Crystal  Space group  Case  measured  Functional  Remark  Result
Hf3Ni4  R-3, rhombohedral  -  -  DFT-LDA  doubtful: it includes the strain energy of another functional's geometry  formation enthalpy -0.49 eV/atom
Cr2CN  P-6m2, hexagonal  -  -  PET-OMat-S (machine-learned potential)  -  volume 8.2 Å³ per atom
MgZn3O4  Pmc21  Pmc21 order with 33% unlike pairs  Mg0.25Zn0.75O (alloy, wurtzite, P63mc): band gap = 3.8 eV (film, 300 K, optical absorption)  RPBE  -  calculated VBM–CBM gap 1.28 eV
W3ReSe8  P-6m2, hexagonal  -  -  PBE+D3(BJ)  -  spin polarisation near the Fermi level 14.63 %; max. atomic spin moment ms 0.280 Bohr magnetons
HfSnO4  Cmmm  +1.6% biaxial strain in the (100) plane  -  AM05  -  volume 12.9 Å³ per atom
KAuSeO6  P312, trigonal  pressure: 8 GPa  -  PBEsol+D3  -  calculated VBM–CBM gap 1.55 eV
Ge2SbAlTe5  P3m1  P3m1 order with 40% unlike pairs  -  DFT-LDA  doubtful: it includes the strain energy of another functional's geometry  total energy with respect to the P3m1 configuration with 20% unlike-atom pairs 12.74 meV per atom
rock-salt AlAs  Fm-3m  -  AlAs (F-43m): volume = 22.67 Å³/atom (diffraction)  MACE-MPA-0 (machine-learned potential)  -  volume 18.4 Å³ per atom
MgSn3O4  P4mm, tetragonal  -  -  rev-vdW-DF2  -  volume 17.9 Å³ per atom
Ta4V2C3N3  P-62m, hexagonal  -  -  DFT (r2SCAN)  -  calculated VBM–CBM gap 0.00 eV
RuCo5  C2/m, monoclinic  (100) biaxial strain, ε = -3%  -  DFT (PBEsol)  -  longest center-to-vertex distance in the Co coordination polyhedron 2.524 Å; εzz (z normal to the (100) plane) 1.211 %
Sr3HfTi2O9  P4/mmm, tetragonal  -  -  DFT (PBE)  -  electron band mass 0.66 mₑ
FeZnSb4  P2_1/c, monoclinic  -  -  DFT (PBE)  -  volume 30.9 Å³ per atom
Sc4In3YN8  Pm, monoclinic  (001) biaxial strain, ε = +1.6%  -  DFT (r2SCAN)  -  electron band mass 0.47 mₑ
InGa3Al2N6  P3m1, trigonal  -  -  MACE-MPA-0 (machine-learned potential)  -  elastic modulus C44 74.25 GPa; Poisson's ratio (Hill) 0.264; HV (empirical estimate) 13.71 GPa; longitudinal wave velocity of the polycrystalline aggregate 7.289 km/s; S-wave velocity of the polycrystalline material 4.125 km/s; θD from elastic constants 596.8 K
Sb  Pm-3m, cubic  -  volume = 31.55 Å³/atom (diffraction)  MACE-MPA-0 (machine-learned potential)  -  volume 30.0 Å³ per atom
In5Ga3Se5S3  Pm, monoclinic  (001) biaxial strain, ε = +2%  -  PBE+D3  -  strain energy 5.536 meV per atom; average in-plane normal stress (+ tensile, − compressive) 1.554 GPa
NaLiNb2O6  R3  +2% uniaxial strain along [0001]  -  HSE06@PBE  -  calculated Eg (direct) 5.122 eV
ZrTi9Ge6  Amm2, orthorhombic  pressure: 3 GPa  -  DFT (PBEsol)  -  volume 15.7 Å³ per atom
CdMnSeTe  Cm, monoclinic  -0.75% uniaxial deformation along [100]  -  DFT (PBEsol)  -  volume 28.5 Å³ per atom
Cs2TaNbO6  Pmm2, orthorhombic  -  -  DFT (PBE)  without LO-TO splitting  maximum zone-center phonon frequency (no LO-TO splitting) 847 cm^-1
In3GaS4  Cmmm, orthorhombic  -  -  DFT (PBE)  -  density of states N(E) averaged over approximately EF ± 0.2 eV 0.345 states/eV per atom
Sn2GePb5  P3m1, trigonal  -  -  DFT (PBE)  -  density of states N(E) averaged over approximately EF ± 0.4 eV 0.297 states/eV per atom
ZrMnGa2  Cmmm  -  -  DFT (PBEsol)  -  density 7.515 g/cm3; mean NN distance 2.674 Å; a-axis lattice constant 5.621 Å; unit cell dimension b 11.20 Å; unit-cell edge length c 4.010 Å; ⟨dNN⟩ (Zr site, 12-fold coordination) 2.854 Å